Calculated properties

According to DFT-PBEsol, ordered Sr0.25Ca0.75Cu (P3m1) (-1% strain applied along the [1-100] axis) has a cell volume per atom of 26.5 Å^3/atom.

According to BLYP, CaYB2O6 (R-3) has a cell volume per atom of 12.9 Å^3/atom.

Measurements on unstrained PdTe (P63/mmc) find a volume of 21.17 Å³/atom (diffraction). According to DFT-PBEsol, PdTe (Fm-3m) (+1% isotropic strain within the (001) plane) has a cell volume per atom of 21.2 Å^3/atom.

At the DFT-r2SCAN level, Pb5CdSe6 (C2/m) shows a cell volume per atom of 28.4 Å^3/atom.

Experimentally, U3Si (I4/mcm) has a volume of 19.77 Å³/atom (diffraction). At the DFT-PBEsol level, U3Si (I4/mcm) shows a cell volume per atom of 18.4 Å^3/atom.

At the r2SCAN+D3(BJ) level, NiO2 (P6_3mc) shows a cell volume per atom of 9.8 Å^3/atom.

According to DFT-r2SCAN, YCrGa5 (P4/mmm) (spins ferromagnetic) has a cell volume per atom of 18.3 Å^3/atom.

At the DFT-PBEsol level, TlNiAlF6 (P312) (+2.4% biaxial strain in the (0001) plane) shows a cell volume per atom of 15.6 Å^3/atom.

At the DFT-PBEsol level, CdCuTiSe4 (I-4) shows a cell volume per atom of 24.4 Å^3/atom.

At the DFT-PBEsol level, ordered Cd0.4Hg0.6S0.4Te0.6 (Cm) shows a cell volume per atom of 30.4 Å^3/atom.

According to DFT-PBEsol, WCo6Al5 (Cmmm) (non-spin-polarized) has a cell volume per atom of 11.6 Å^3/atom.

In the lab, unstrained LaFeO3 (Pnma) shows a volume of 12.14 Å³/atom (275 K, diffraction). At the SevenNet-0 (machine-learned potential) level, rhombohedral LaFeO3 (R-3c) (-1% uniaxial strain along [11-20]) (remark: doubtful) shows a cell volume per atom of 12.5 Å^3/atom.